Computed values

With sX-LDA, we obtain for the (11-20) surface of LaAuAsH (P3m1) (8.7 Å film) a calculated minimum vertical band gap of 0.998 eV.

With HSE06, we obtain for the (11-20) surface of Ga3N2P (P3m1) (5.1 Å thin film) a calculated minimum vertical band gap of 1.934 eV.

Calculations on KTlCl2 (R3m) with r2SCAN+SOC yield a calculated minimum vertical band gap of 4.009 eV.

Calculations on a sheet of germanium monoxide (GeO) (Pca21) (thickness of 2 layers) with HSE06 yield a calculated minimum vertical band gap of 3.221 eV and a hole effective mass mh* harmonically averaged over directions of 3.299 m₀.

Calculations on the (010) surface of Zn5SeTe4 (Cm) (6.4 Å film) with HSE06 yield a calculated minimum vertical band gap of 2.743 eV.

With HSE06, we obtain for the (0 1 0) surface of InGa3N3As (Cm) (8.7 Å thin film) a calculated minimum vertical band gap of 1.071 eV.

Calculations on the (0 0 1) surface of CsAu2F7 (C2/c) (12.6 Å thin film) with HISS+SOC yield a calculated minimum vertical band gap of 5.053 eV.

With HSEsol, we obtain for a sheet of InClBr2 (C2) (1L nanosheet) a calculated minimum vertical band gap of 4.478 eV.

With PBEsol, we obtain for the (1 0 0) surface of Zn5S3Se2 (Imm2) (3.9 Å thin film) a calculated minimum vertical band gap of 2.665 eV.

Calculations on a sheet of Al2Si2P3Br3 (P31m) (2 layers) with GW (G0W0@r2SCAN) yield a calculated minimum vertical band gap of 3.646 eV.

With HISS+SOC, we obtain for the (100) surface of RbMgAgTe2 (I-4m2) (11.2 Å film) a calculated minimum vertical band gap of 1.617 eV.

With PBEsol, we obtain for the (010) surface of K2Ag2GeSe4 (Fddd) (10.2 Å film) a calculated minimum vertical band gap of 1.375 eV.

With HSE06, we obtain for a (110) film of Cs2NaScH6 (roughly 9 angstroms thick) a calculated minimum vertical band gap of 4.009 eV.

Calculations on YbBr2 (Pnnm) with PBEsol (remark: doubtful: two programs disagree under PBEsol; 4f levels left out) yield a calculated minimum vertical band gap of 4.557 eV.

Calculations on the (11-20) surface of LiBaBi (P63/mmc) (7.5 Å film) with revTPSS (remark: doubtful: the gap is so narrow that the bands may be crossed or inverted) yield a calculated minimum vertical band gap of 0.136 eV.

With HSE06+D3, we obtain for a sheet of TlAu3O6 (C2/m) (2 layers) a calculated minimum vertical band gap of 3.284 eV.

With HSE06, we obtain for the (0 1 0) surface of Na4TlI5 (Immm) (9.9 Å thin film) a calculated minimum vertical band gap of 4.042 eV.

Calculations on a sheet of ZrMo2Se4Te2 (Cm) (1 layer) with HSEsol yield a calculated minimum vertical band gap of 0.577 eV.

With TASK, we obtain for a sheet of zirconium diselenide (ZrSe2) (R-3m) (thickness of 2 layers) a calculated minimum vertical band gap of 1.848 eV. In the lab, bulk ZrSe2 (P-3m1) shows a smallest direct gap of 1.61 eV.

Calculations on the (11-20) surface of Ga4N3P (R3m) (8.3 Å film) with PBEsol yield a calculated minimum vertical band gap of 0.451 eV.

Calculations on a sheet of YFBr2 (Immm) (1L nanosheet) with HSE06+D3 yield a calculated minimum vertical band gap of 5.327 eV.

With HSEsol, we obtain for the (100) surface of GaAl2N3 (C2/m) (6.2 Å film) a calculated minimum vertical band gap of 2.812 eV. Experimentally, GaAl2N3 (alloy, P63mc) has a band gap of 4.87 eV (film, optical transmittance and reflectance).

With HSE06, we obtain for the (1 0 0) surface of disodium cyanamide (Na2CN2) (C2/m) (7.1 Å thin film) a calculated minimum vertical band gap of 3.422 eV.

With HSE06, we obtain for the (110) surface of ThIrBi (F-43m) (4.8 Å film) a calculated minimum vertical band gap of 0.731 eV.